| Crystal | Symmetry | Case | lab value | Method | Remark | Result |
|---|---|---|---|---|---|---|
| MgPt3O6 | Cmmm | Li substituting for Mg, 1 in 4 | - | HSE06 hybrid DFT | doubtful | total magnetization of the cell 0.000 μB; largest local spin magnetic moment μ<sub>spin</sub> 0.000 μB |
| ordered InP<sub>0.25</sub>As<sub>0.25</sub>Sb<sub>0.5</sub> | I-42m | Vac<sub>As</sub><sup>×</sup> center, 32-atom cell, from the pure elements | - | r2SCAN meta-GGA | doubtful | formation energy E<sub>f</sub> 2.52 eV |
| alpha-TeO2 | P41212 | H substituting for O, 1 in 16 | undoped TeO2 (P43212): band gap 3.69 eV (powder, 295 K, diffuse reflectance) | HSE06 hybrid DFT | - | theoretical largest E<sub>g</sub> near the Fermi energy 1.744 eV; theoretical HOMO-LUMO energy gap ΔE<sub>HL</sub> 1.296 eV; total magnetization of the cell 1 μB; largest local spin magnetic moment μ<sub>spin</sub> 0.136 μB |
| V<sub>7</sub>Mo<sub>2</sub> (100) | C2/m | 9.0 Å film | - | r²SCAN+rVV10 | - | γ<sub>surf</sub> 3.35 J m-2 |